Computed values

wurtzite ZnO, [0001] axis strained uniaxially by +2.4%
functional: DFT (r2SCAN)
atomic volume: 11.9 Å^3/atom
measured: unstrained ZnO (P63mc): volume 11.90 Å³/atom (298 K, diffraction)

Ga3AlP3As (space group Cm), (001) biaxial strain, ε = +2%
functional: PBE+D3
CBM effective mass: 0.10 m_e

anatase TiO2 (space group I41/amd)
functional: DFT (PBEsol)
computed minimum vertical band gap: 2.430 eV
measured: smallest direct gap 3.5 eV (anatase)

PbHgTe2 (space group R-3m), at 3 GPa
functional: DFT (PBEsol)
computed E_gap: 0.00 eV

Ti2NbN3 (space group Pmmn)
functional: rev-vdW-DF2
atomic volume: 9.9 Å^3/atom

BaPbHf2O6 (space group P4/mmm), (001) biaxial strain, ε = -1%
functional: DFT-LDA
strain along the (001) plane normal: 0.515 %

KAgF2 (space group P-3m1)
functional: PET-MAD-S 1.6 (machine-learned potential)
remark: without LO-TO splitting
highest-frequency Γ mode without LO–TO splitting: 306 cm-1

CoCu (space group P63/mmc), (0001) biaxial strain, ε = +1.5%
functional: revTPSS
electronic DOS in a window of about ±0.2 eV centered on the Fermi energy: 0.743 states/eV per atom
average electron speed at the Fermi level: 3.978 10⁵ m/s
DOS spin polarization near EF: -56.93 %
maximum spin magnetic moment on a single atom: 1.633 μ_B

ScMn2Sb2 (space group P-3m1), under biaxial strain of +2.4% in the (0001) plane, other dimensions fixed
functional: PW91
computed E_gap: 0.00 eV

Mg2STe (space group P3m1)
functional: SevenNet-0 (machine-learned potential)
atomic volume: 28.4 Å^3/atom

SnGeTe2 (space group Fd-3m)
functional: DFT (r2SCAN)
computed E_gap: 0.27 eV

Y3AlN4 (space group Cm)
functional: DFT (r2SCAN)
computed minimum vertical band gap: 2.256 eV

CoPt2Al2 (space group Imm2)
functional: DFT (PBEsol)
electronic DOS in a window of about ±0.2 eV centered on the Fermi energy: 0.640 states/eV per atom

In5GaTe6, isolated sheet
functional: DFT (PBEsol)
mean nearest-neighbour (NN) spacing: 2.730 Å
out-of-plane distance between the outermost atoms: 5.445 Å
unit cell dimension a: 7.356 Å
average distance from the Te site to its 3 nearest neighbors: 2.809 Å

Mg2Cd2Zn3Se7 (space group R3m)
functional: DFT (PBE)
density: 4.609 g/cc
mean nearest-neighbour (NN) spacing: 2.538 Å
unit cell dimension a: 4.198 Å
c: 72.40 Å
average distance from the Se site to its 4 nearest neighbors: 2.577 Å

In2SbAs (space group Pmm2)
functional: DFT-LDA
atomic volume: 30.8 Å^3/atom

orthorhombic perovskite CaMnO3, without spin polarization
functional: DFT (r2SCAN)
unit cell dimension a: 5.234 Å
unit cell dimension b: 7.370 Å
c: 5.219 Å
density: 4.718 g/cc
mean nearest-neighbour (NN) spacing: 1.964 Å
measured: CaMnO3 (Pnma): a = 5.282, b = 7.457, c = 5.27 Å (polycrystal, 97% dense, 295 K, X-ray diffraction, on the paper's own axes)

HfZr3O8 (space group Pm)
functional: DFT (PBE)
remark: doubtful: it includes the strain energy of another functional's geometry
formation energy per atom: -3.45 eV/atom

HfTiO4 (space group P21212)
functional: DFT (PBE)
atomic volume: 11.4 Å^3/atom

ScIn2AlO6 (space group Cm), (010) biaxial strain, ε = -2%
functional: DFT-LDA
remark: doubtful
hole effective mass mh* harmonically averaged over directions: 1.109 m_e
strain energy: 9.885 meV atom⁻¹

InGaSbAs (space group P3m1)
functional: PET-MAD-S 1.6 (machine-learned potential)
atomic volume: 28.7 Å^3/atom

PdNi3GeSi3 (space group Pm), at 12 GPa
functional: DFT (PBE)
d_max from Pd to its first coordination shell: 2.753 Å
dilatation ΔV/V: -6.509 %

InTe (space group P63/mmc)
functional: HSE06@PBE
computed E_gap: 0.70 eV
measured: InTe (P63/mmc): band gap 1.8 eV (film, 2 layers, scanning tunnelling spectroscopy)

SnGe5 (space group I-4m2)
functional: revTPSS
formation energy per atom: 0.03 eV/atom

CoCu2 (space group I4/mmm)
functional: revPBE
electronic DOS in a window of about ±0.2 eV centered on the Fermi energy: 0.797 states/eV per atom
average electron speed at the Fermi level: 3.620 10⁵ m/s
DOS spin polarization near EF: -61.19 %
maximum spin magnetic moment on a single atom: 1.702 μ_B

Cd3Hg3Be5ZnS12 (space group P31m), -4.5% biaxial strain in the (0001) plane, other dimensions held
functional: HSE06@PBE
computed minimum vertical band gap: 1.618 eV

Zn7S4Se3 (space group R3m), (0001) biaxial strain, ε = +2.4%
functional: MACE-MPA-0 (machine-learned potential)
strain energy: 9.747 meV atom⁻¹
avg. in-plane stress (+ = tension): 2.884 GPa

In3GaO6 (space group R3), (10-10) biaxial strain, ε = +0.8%
functional: CHGNet 0.3.0 (machine-learned potential)
strain energy: 0.874 meV atom⁻¹
avg. in-plane stress (+ = tension): 1.480 GPa

WPt3 (space group I4/mmm)
functional: DFT (PBE)
unit cell dimension a: 3.919 Å
c: 8.078 Å
density: 20.59 g/cc
mean nearest-neighbour (NN) spacing: 2.771 Å
distance from tungsten to the closest atom in its first coordination shell: 2.771 Å
d_max from W to its first coordination shell: 2.814 Å

MgAg2In (space group Fm-3m), [111] axis strained uniaxially by -4.5%
functional: PET-MAD-S 1.6 (machine-learned potential)
strain energy: 17.38 meV atom⁻¹
uniaxial stress σ (positive in tension): -7.113 GPa

K3ScI6 (space group Fm-3m)
functional: DFT (PBE)
computed E_gap: 2.34 eV

Ga3AsSb2 (space group Imm2), +1.6% biaxial strain in the (001) plane
functional: MACE-MPA-0 (machine-learned potential)
atomic volume: 28.1 Å^3/atom